Computed values

Q: What does PW91 give for cubic perovskite CsGeCl₃?
A: The volume is 30.5 A^3/atom.

Q: What does PBE give for monoclinic AlGaO₃ (+2.4% biaxial strain parallel to (010))?
A: The volume is 10.8 A^3/atom.

As measured, SnPd2Li (Fm-3m) has a volume of 15.36 Å³/atom (diffraction).
Q: What does r2SCAN give for cubic SnPd₂Li in Fm3̄m?
A: The volume is 15.7 A^3/atom.

Task: estimate the rigid-ion Morse (force field) result for SnSiO4 in I41md.
Answer: volume 10.2 A^3/atom

Task: estimate the PET-OMat-S (machine-learned potential) result for trigonal AlGa₂P₃ in P3m1 (uniaxial strain ε = -1.2% along [11̄00]).
Answer: volume 20.7 A^3/atom

Q: What does PBEsol give for CoWP in Pnma (+2% uniaxial strain along [010])?
A: The volume is 12.0 A^3/atom.

Task: estimate the PET-MAD-S 1.6 (machine-learned potential) result for tetragonal NiCo₂RuSi₈ in P4/mmm (pressurized to 4 GPa).
Answer: volume 12.9 A^3/atom

Task: estimate the PBEsol result for tetragonal Al₂Ru in P4/mmm.
Answer: volume 16.6 A^3/atom

Q: What does PET-OMAD-S (machine-learned potential) give for CoNiGeSi in P21 (+3.6% uniaxial strain along [010])?
A: The volume is 11.6 A^3/atom.

Task: estimate the PBEsol result for monoclinic AlGaIn₂SbAs₃ in Cm.
Answer: volume 27.0 A^3/atom

Task: estimate the PBE result for cubic Mn₂LiS₄ in Fd3̄m.
Answer: volume 17.2 A^3/atom

Q: What does PBEsol give for GaAlN2 in P3m1 (-0.5% biaxial strain in the (0001) plane)?
A: The volume is 10.9 A^3/atom.

Task: estimate the SevenNet-l3i5 (machine-learned potential) result for hexagonal NbTaC₂ in P6̄m2.
Answer: volume 13.3 A^3/atom

Q: What does PBEsol give for cubic Ti₂SrBaO₆ in Fm3̄m (remark: doubtful: the cells may differ in a second way, such as a distortion that only some of them made, so their differences needn't come from the stated change)?
A: The volume is 12.3 A^3/atom.

In experiments on PbF2 (Fm-3m), the volume is 17.38 Å³/atom (diffraction).
Task: estimate the PBE result for beta-PbF₂.
Answer: volume 18.2 A^3/atom

In experiments on ReO3 (Pm-3m), the volume is 13.02 Å³/atom (diffraction).
Q: What does RPBE give for hexagonal ReO₃ in P6₃22?
A: The volume is 12.0 A^3/atom.

Task: estimate the PET-OMAD-S (machine-learned potential) result for orthorhombic Ga₂In₄As₃Sb₃ in Amm2 (pressurized to 3 GPa).
Answer: volume 22.6 A^3/atom

Task: estimate the PBE+D3(BJ) result for K3Cl2Br in P-3m1.
Answer: volume 28.0 A^3/atom

Task: estimate the r2SCAN result for hexagonal Sn₂InCu in P6̄m2.
Answer: volume 23.6 A^3/atom

Q: What does GFN1-xTB (tight binding) give for rhombohedral SiGe in R3̄m?
A: The volume is 23.0 A^3/atom.

Q: What does MACE-MPA-0 (machine-learned potential) give for orthorhombic GaIn₂As₃ in Imm2?
A: The volume is 27.7 A^3/atom.

Q: What does MACE-MPA-0 (machine-learned potential) give for PdAuSn8 in C222 (-1.6% uniaxial strain along [010])?
A: The volume is 25.3 A^3/atom.

Experimentally, PbSe (Fm-3m) has a volume of 28.67 Å³/atom (298 K, diffraction).
Task: estimate the rev-vdW-DF2 result for rock-salt PbSe in Fm3̄m (initially in the B1 phase).
Answer: volume 29.3 A^3/atom

Experiment gives unstrained MnP (Pnma) a volume of 12.34 Å³/atom (diffraction).
Q: What does PET-OMat-S (machine-learned potential) give for orthorhombic MnP (uniaxial strain ε = +3% along [010])?
A: The volume is 12.3 A^3/atom.

In the lab, Si (Fd-3m) shows a volume of 20.02 Å³/atom (298 K, diffraction).
Q: What does Tersoff (force field) give for open-framework Si (Si24) in Cmcm?
A: The volume is 22.0 A^3/atom.

Task: estimate the PBEsol result for monoclinic NbBiZn₂N₄ in Pm (+0.75% biaxial strain parallel to (010)).
Answer: volume 13.3 A^3/atom

Task: estimate the PBEsol result for tetragonal SnHf₂SiO₈ in I4̄m2.
Answer: volume 11.9 A^3/atom

As measured, unstrained V2O5 (Pmmn) has a volume of 12.80 Å³/atom (292 K, diffraction).
Task: estimate the r2SCAN result for α-V₂O₅ (+3% biaxial strain parallel to (100)).
Answer: volume 13.1 A^3/atom

Q: What does r2SCAN give for orthorhombic PtW in Pmma (-3% biaxial strain parallel to (100))?
A: The volume is 14.7 A^3/atom.

Task: estimate the PET-OMat-S (machine-learned potential) result for tetragonal Cd₂Ni₃Co₃N₂ in P4̄m2.
Answer: volume 11.5 A^3/atom

Q: What does PET-MAD-S 1.6 (machine-learned potential) give for Al2PAs in P-4m2 (-2.4% biaxial strain in the (001) plane)?
A: The volume is 21.1 A^3/atom.

Task: estimate the PBEsol result for B2 AlCo.
Answer: volume 11.3 A^3/atom